DFT results

formula	symmetry	observed	theory	remark	E_f [eV per atom]
ordered Ta0.5Nb0.5PO5	Amm2	-	r²SCAN+D3(BJ)	-	-2.46
TiW5Al2C4	P3m1	-	mBEEF	doubtful: it includes the strain energy of another functional's geometry	0.02
Cd2Y6Ga3Si	I4mm	-	HSE06	-	-0.56
ordered BeZn2S2.5Se0.5	P3m1	-	MACE-MPA-0 (machine-learned potential)	-	-0.82
Na2ScO6Cl	R-3	-	HSE06	-	-1.01
Pd4Zn2AgSn	P4/mmm	-	PET-OMAD-S (machine-learned potential)	-	-0.43
Sc2AgIn	Fm-3m	-	r²SCAN+SOC	-	-0.45
CrCo8	I4/mmm	-	r²SCAN	doubtful: the cell isn't fully relaxed	0.11
CoPt7	I4/mmm	-	r²SCAN	-	-0.09
ordered Mg0.4Cd0.4Hg0.2Se0.2Te0.8	Cm	-	PET-OMAD-S (machine-learned potential)	-	-0.53
Zn2Y	Fd-3m	Zn2Y (Imma): formation enthalpy -143.8 kJ/mol (powder, 298 K, zinc vapour pressure by dew point)	LDA	-	-0.38
CsAcSeTe	R3m	-	PBEsol	-	-1.62
Rh2Ni4In2BC	I4/mmm	-	SOGGA11	-	-0.23
PtTe	R3m	-	PBEsol	-	-0.26
TiV3C2P2	P3m1	-	PBEsol	-	-0.90
BaYPd2P2	P-3m1	-	HSE06	-	-1.32
Sc2GeS4	R-3m	-	HSE06+D3(BJ)	-	-1.00
Hf3NbNi2	Fmm2	-	LDA	-	-0.35
NaLi2AlF6	R-3	-	WC	-	-3.15
MgIn2O4	Cmcm	-	PBEsol	-	-1.84
KLiZnTe2	I-4m2	-	r²SCAN	-	-1.01
CsNbO3	R3m	-	PBEsol	-	-2.46
HgSc2Se4	P-42m	-	revTPSS	-	-1.07
MgH4O2Br2	C2/m	-	LDA	doubtful: it includes the strain energy of another functional's geometry	-1.51